First-principles data

We ran r²SCAN on tetragonal rubidium lithium cadmium selenide (RbLiCdSe2) [I-4m2, No. 119] and found that its formation energy is -1.2 eV per atom.
When Cd2HgSe2S [Cm] is calculated with r²SCAN, the mean distance from S to its 4 nearest neighbours is 2.567 Å.
When orthorhombic Ti-V-Ni-Pd compound Ti5VNiPd [Pmm2, No. 25] (+4.5% biaxial strain in the (100) plane) is calculated with optB88-vdW, the density of states within about 0.2 eV of the Fermi level is 1.293 states/eV per atom, the energy relative to the unstrained cell is 44.42 meV/atom and the mean in-plane stress, positive in tension is 9.220 GPa.
When hexagonal strontium nickel copper antimonide (Sr2NiCuSb2) [P-6m2, No. 187] (-2.4% biaxial strain in the (0001) plane) is calculated with HISS+SOC, the density of states within about 0.2 eV of the Fermi level is 0.181 states/eV per atom, the energy relative to the unstrained cell is 15.95 meV/atom and the mean in-plane stress, positive in tension is -4.352 GPa.
When orthorhombic potassium magnesium telluride (K2MgTe2) [Ibam, No. 72] (on the lattice of K2CdTe2) is calculated with r²SCAN, the mean distance to the nearest neighbour is 3.104 Å and the mean distance from the Mg site to its 4 nearest neighbours is 2.815 Å.
When unstrained CsZn4P3 (P4/mmm) is measured, the volume is 21.56 Å³/atom (200 K, diffraction). When tetragonal cesium zinc phosphide (CsZn4P3) [P4/mmm, No. 123] (+2.4% uniaxial strain along [001]) is calculated with WC, the volume is 21 Å³ per atom.
We ran HISS on trigonal CsF6GeLi [P312, No. 149] (-3% biaxial strain in the (0001) plane) and found that its calculated band gap is 9.7 eV.
When tetragonal Fe-Ni-Al compound FeNi3Al4 [P4/mmm, No. 123] (+2.4% biaxial strain in the (100) plane, other dimensions held) is calculated with PET-OMAD-S (machine-learned potential), the lowest optical phonon at the zone centre (negative if imaginary) is 110.8 cm⁻¹.